ordered ZnS₀.₇₅Se₀.₂₅ (P3m1), +1% equibiaxial strain in (112̄0) by DFT (PBEsol) (remark: without LO-TO splitting) => highest optical phonon frequency at Γ 328 cm⁻¹
AuCrS2 (R3m) by PW91 => largest local magnetic moment (spin contribution) 2.868 μB
Sc₃V₃Bi₂ (Amm2), at 1 gigapascals by optB88-vdW (remark: doubtful) => N(E) within ~0.2 eV of EF 1.155 states/eV per atom
Ca₂SnSb (Amm2), +2.4% equibiaxial strain in (010) by DFT (PBE) => N(E) within ~0.2 eV of EF 0.622 states/eV per atom, avg. Fermi velocity vF 4.768 10⁵ m/s
ordered Cd₀.₂Mg₀.₈S (R3m) by PET-OMAD-S (machine-learned potential) (remark: without LO-TO splitting) => highest optical phonon frequency at Γ 395 cm⁻¹
LiInS₂ (lithium indium disulfide) (Pna2₁), sheared by +1.5% between the [100] and [010] axes by DFT (PBE) => average nearest-neighbor distance 2.465 Å, distance from sulfur to the closest atom in its first coordination shell 2.451 Å, distance from S to its farthest first-shell neighbor 2.502 Å
Pt₂Ge (P6₃/mmc) by revPBE => N(E) within ~0.2 eV of EF 0.522 states/eV per atom
2H-carborundum (P6₃mc), wurtzite starting geometry by GFN1-xTB (tight binding) => total energy with respect to the R3m structure -631.7 meV per atom
cubic calcium titanium trioxide by optB86b-vdW => volume 11.5 Å^3/atom; vs experiment: CaTiO3 (Pnma): volume 11.17 Å³/atom (298 K, diffraction)
PbGa2H2 (P-3m1) by DFT (r2SCAN) => density 7.353 g/cm3, unit cell dimension a 4.382 Å, mean distance d_avg of the 6 nearest atoms from the Pb site 2.574 Å
Ge₃Sc₂Se₃Te₃ (C2/m) by SevenNet-l3i5 (machine-learned potential) => min. optical phonon freq. at Γ (imag. as negative) -89.18 cm⁻¹
hexagonal zinc monoselenide by PET-OMAD-S (machine-learned potential) => volume 22.4 Å^3/atom; vs experiment: volume 22.39 Å³/atom (diffraction)
ordered Si₀.₅Sn₀.₅ (P6₃mc), +0.5% equibiaxial strain in (0001) by DFT (LDA) => volume 26.4 Å^3/atom
ordered W₀.₅Mo₀.₅ (Cmme), -2% equibiaxial strain in (010) by DFT (PBE) => unit cell dimension a 3.105 Å, b-axis lattice constant 4.570 Å, c 8.800 Å, density 14.88 g/cm3, average nearest-neighbor distance 2.686 Å, distance from molybdenum to the closest atom in its first coordination shell 2.679 Å
LiAgIn₂Te₄ (I4̄) by DFT (LDA) => ΔHf -0.40 eV atom⁻¹
Co3NiSi8 (Pm-3m), +2% uniaxial strain along [110], other dimensions held by DFT (r2SCAN) => average nearest-neighbor distance 2.308 Å, distance from cobalt to the closest atom in its first coordination shell 2.306 Å, distance from Co to its farthest first-shell neighbor 2.321 Å
Mg₄VN₄ (P4̄3m), +2.4% equibiaxial strain in (001) by DFT (PBEsol) => N(E) within ~0.2 eV of EF 0.330 states/eV per atom, DOS spin polarization near EF 99.76 %, largest local magnetic moment (spin contribution) 1.001 μB, strain energy Es 11.39 meV per atom, mean in-plane stress (negative in compression) 6.219 GPa
GeO₂ (germanium(IV) oxide) (C2/c), +1.6% equibiaxial strain in (001) by DFT (PBE) (remark: doubtful) => hole eff. mass (directional harmonic avg.) 6.789 m_0
ordered InP₀.₅As₀.₅ (P4̄m2) by hybrid DFT (HSE06) => calculated bandgap energy 0.70 eV
Na₃ZnYSe₄ (P4̄3m) by DFT (r2SCAN) (remark: doubtful) => hole eff. mass (directional harmonic avg.) 1.406 m_0
ordered MgS₀.₅Te₀.₅ (P3m1), +1.2% equibiaxial strain in (112̄0) by DFT (PBE) => unit cell dimension a 4.343 Å, c 7.103 Å, density 3.016 g/cm3, average nearest-neighbor distance 2.564 Å, distance from tellurium to the closest atom in its first coordination shell 2.746 Å, distance from Te to its farthest first-shell neighbor 2.840 Å
LiMn₃O₄ (C2/m) by PBE+U => largest local magnetic moment (spin contribution) 4.560 μB
ordered Co₂Hf₀.₅Zr₀.₅Si₂ (C2/m) by DFT (PBEsol) (remark: doubtful: it includes the strain energy of another functional's geometry) => ΔHf -0.84 eV atom⁻¹
TiSiN₂O (Cm) by hybrid DFT (HSE06) => calculated bandgap energy 3.39 eV
LaLuNi₂O₆ (Imm2), ferromagnetic by PBE+U => N(E) within ~0.2 eV of EF 0.127 states/eV per atom, DOS spin polarization near EF 100 %, largest local magnetic moment (spin contribution) 1.379 μB
TiMo5 (P4/mmm), +2% uniaxial strain along [100] by DFT (PBE) => volume 16.0 Å^3/atom
inverse spinel magnesium gallium oxide (Imma) by GFN1-xTB (tight binding) => total energy with respect to the R3m structure -63.70 meV per atom
V2SnGe (Pmmm), at 4 GPa by DFT (PBEsol) => volume 15.3 Å^3/atom
TiZn₂ (Fd3̄m) by DFT (PBEsol) => volume 14.4 Å^3/atom; vs experiment: TiZn2 (P63/mmc): volume 15.19 Å³/atom (diffraction)
Cu6SnGe (Pmm2) by PET-MAD-S 1.6 (machine-learned potential) => ΔHf 0.03 eV atom⁻¹
LaFe₂P₂ (I4/mmm) by DFT (PBE) => volume 15.9 Å^3/atom
ordered Zr₀.₅Ti₀.₅O₂ (Pmmn) by DFT (PBE) => calculated bandgap energy 2.30 eV; vs experiment: Zr0.5Ti0.5O2 (alloy, Pbcn): band gap 3.65 eV (diffuse reflectance at room temperature)